Simulation summary

CdZn6Te7 (space group R3m) / HSE06 / theoretical smallest direct gap: 1.925 eV
Hf3Pd3Cu2AuIn3 (space group Imm2) / PBEsol / energy of formation: -0.5 eV per atom
Pb3Zn2Te5 (space group R3m) / r2SCAN+rVV10+SOC / energy of formation: -0.4 eV per atom
D019 Ti3Sn (space group P63/mmc) / LDA / density of states within about 0.2 eV of the Fermi level: 1.116 states/eV per atom
Nb2Mo3Al (space group R-3m) / PBEsol / Poisson's ratio (Hill average): 0.320 / longitudinal speed of sound in a polycrystal: 6.263 km/s / transverse speed of sound in a polycrystal: 3.226 km/s / elastic Debye temperature: 423.7 K
Co4AlIn2Ge (space group Pmmm), +1.5% biaxial strain in the (001) plane / GAM / volume: 14 Å³ per atom
YPt3P (space group I4mm) / PBEsol / lowest optical phonon at the zone centre (negative if imaginary): 93.28 cm⁻¹ / resistivity from phonons at 300 K (in the basal plane): 20.85 μΩ cm / resistivity from phonons at 300 K (along c): 23.66 μΩ cm / electron-phonon coupling constant λ: 0.278 / electrons' mean free path at 300 K: 8.500 nm
NiAuPb2 (space group P-3m1), -3.6% biaxial strain in the (10-10) plane, other dimensions held / PBEsol (remark: without LO-TO splitting) / top optical phonon: 256 cm⁻¹
rock-salt ZrC (space group Fm-3m), +2% uniaxial strain along [111] / HSEsol / lowest optical phonon at the zone centre (negative if imaginary): 401.7 cm⁻¹
Y2Ga2AlN5 (space group R3m) / HSE06 / theoretical smallest direct gap: 2.651 eV
rock-salt MgS (space group Fm-3m) / LDA / volume: 17 Å³ per atom [experiment: volume = 17.61 Å³/atom (diffraction)]
ordered ZrRhAs0.5P0.5 (space group P-4m2) / r2SCAN / density: 7.535 g/cm³ / mean distance to the nearest neighbour: 2.599 Å / mean distance from As to its 4 nearest neighbours: 2.624 Å / mean distance from P to its 4 nearest neighbours: 2.587 Å